Computed values

- Fe2OsRh (Fm-3m, cubic): r²SCAN average volume per atom 13 Å3/atom
- AgSe (Cmcm, orthorhombic), (001) surface: r²SCAN E_surf 0.3 J/m2
- Zn2TiO4 (R-3, rhombohedral): HSEsol calculated band gap Eg 5.1 eV [experiment: Zn2TiO4 (cubic inverse spinel, Fd-3m): optical gap = 3.56 eV (direct Tauc plot, phase assigned within multiphase powder, diffuse reflectance Tauc plot)]
- hexagonal ZrRuP, (11-21) surface: r²SCAN E_surf 1.8 J/m2
- HfB4O8 (Pnma, orthorhombic): HSE net spin moment 0.0 μB/atom
- half-Heusler ZrCoBi: r²SCAN G 70 GPa, tensile modulus 178 GPa
- V5Ni2Ge (Pmm2, orthorhombic): r²SCAN bulk elastic modulus 207 GPa
- Sr4Ca2Pb2Mg3NiW4O24 (P-1, triclinic), (1-11) surface, against: InP: band alignment (HSE06, as a correction to r2SCAN) (remark: about 1.6 eV more on a face of like energy) HSE06 valence band offset (hole barrier) from InP -0.10 eV
- NaBi3O3SICl (P2_1/m, monoclinic), (001) surface: r2SCAN+rVV10 E_surf 0.1 J/m2
- La3Bi5O8I4Cl4 (Pmm2): r²SCAN r2SCAN electronic dielectric constant 5.51
- double perovskite Ca2LuSbO6, neutral O monovacancy, oxygen chemical potential at its upper limit: r²SCAN E_form 4.8 eV
- NaAl3 (P6_3/mmc, hexagonal), (11-24) surface: r²SCAN E_surf 0.7 J/m2
- RbSc7Ta2B16O2 (P2/m): r2SCAN+rVV10 mass density 5.58 g cm⁻³, formation energy with respect to competing phases 37 meV atom⁻¹, cohesive energy 6.71 eV/atom, N(EF) 0.16 per eV per atom
- KB2C4N (P1, triclinic): r2SCAN+rVV10 average volume per atom 13 Å3/atom
- HfMoN3 (Cmcm): r²SCAN average volume per atom 10 Å3/atom
- YZrRe3Os (P-6m2, hexagonal), (11-23) surface: r²SCAN E_surf 2.7 J/m2
- Ta2Ru2SnTe (I-42d, tetragonal), (100) surface: r²SCAN (remark: may be polar) E_surf 2.2 J/m2
- Rb4Lu3BiO8 (P6_3/mmc, hexagonal): G₀W₀@r2SCAN calculated Eg^QP (G₀W₀) 4.44 eV
- BaSiF6 (R-3m, rhombohedral): HSE calculated band gap Eg 10.2 eV
- Ga23Sn6IrO48 (P1), (10-2) surface: r²SCAN E_surf 0.9 J/m2
- K2CdO2 (Pbcn, orthorhombic): r2SCAN+rVV10 net spin moment 0.0 μB/atom
- InGaN2 (C2): r²SCAN average volume per atom 13 Å3/atom
- Li2AgAs (F-43m, cubic): r2SCAN+rVV10 mass density 5.32 g cm⁻³, formation energy with respect to competing phases 42 meV atom⁻¹, cohesive energy 2.88 eV/atom
- V4W5Mo3O34 (P1, triclinic): r2SCAN+rVV10 mass density 5.62 g cm⁻³, formation energy with respect to competing phases 39 meV atom⁻¹, cohesive energy 6.12 eV/atom
- ordered Mg0.25Zn0.75S (P-43m, cubic), (110) surface: r2SCAN+rVV10 E_surf 0.7 J/m2
- ScGaO3 (R-3, rhombohedral): r²SCAN bulk elastic modulus 209 GPa
- Mg5N2Te2 (Pbam, orthorhombic): HSE06 with spin-orbit coupling HSE06 direct–fundamental gap difference including SOC 0.00 eV, HSE06 energy gap without minus with spin-orbit interaction 0.14 eV
- wurtzite AlSb (P63mc), interstitial H: r2SCAN, against HSE06's band edges depth of the donor charge transition level from the CBM 1.10 eV, acceptor ionisation energy (EA − EV) 0.51 eV, deepest defect energy level (above the VBM or below the CBM, whichever is closer) 0.51 eV, ΔE_form(H_i, q = +1) at the VBM 1.49 eV
- BaHgSe2 (Cmc2_1, orthorhombic): QSGW with the vertex fundamental gap from vertex-corrected quasiparticle self-consistent GW 3.18 eV, minimum vertical gap Eg,dir at the vertex-corrected QSGW level 3.21 eV [experiment: BaHgSe2 (Pmc21): band gap = 1.56 eV (optical diffuse reflectance spectroscopy)]
- Nb9Cu6Pb6O (Immm, orthorhombic): r2SCAN+U bulk elastic modulus 71 GPa
- Sc3Se4 (Cmmm, orthorhombic): r²SCAN G 46 GPa, tensile modulus 111 GPa
- KNi2P4 (I4/mmm, tetragonal), (110) surface, nonmagnetic calculation: GGA-PBEsol E_surf 0.7 J/m2